DFT-PBEsol gives Y4BiTe3 in I4/mmm, #139 an atomic volume of 29 A^3/atom.
r²SCANh gives PbGa26N27 in Fm-3m, #225 an atomic volume of 10 A^3/atom.
When PbMoO4 (I41/a) is measured, the volume is 14.88 Å³/atom (diffraction). DFT (r2SCAN) predicts that wulfenite (PbMoO4) in I41/a has an atomic volume of 15 A^3/atom.
When Li2SnSe3 (Cc) is measured, the volume is 25.08 Å³/atom (173 K, diffraction). r²SCAN+rVV10 predicts that Li2SnSe3 in Cc, #9 has an atomic volume of 25 A^3/atom.
DFT (r2SCAN) predicts that Zr4SiC2 in Cmcm, #63 has an atomic volume of 16 A^3/atom.
r²SCANh predicts that LuGa24Al7N32 in P1, #1 has an atomic volume of 11 A^3/atom.
r²SCAN+U gives MgW2O6 in Pmn21 an atomic volume of 12 A^3/atom.
DFT (r2SCAN) gives LaPd2B2C in I4/mmm, #139 an atomic volume of 13 A^3/atom.